Simulation summary

* HfTaAg (space group P4/nmm, no. 129): HSE06 computed band-gap energy 0.00 eV
* zinc-blende GaSb (space group F-43m), -0.8% biaxial strain in the (001) plane: PBEsol (remark: doubtful: the gap is so narrow that the bands may be crossed or inverted) computed band-gap energy 0.06 eV; vs experimental value: unstrained GaSb (zincblende, F-43m): band gap 0.81 eV (4 K)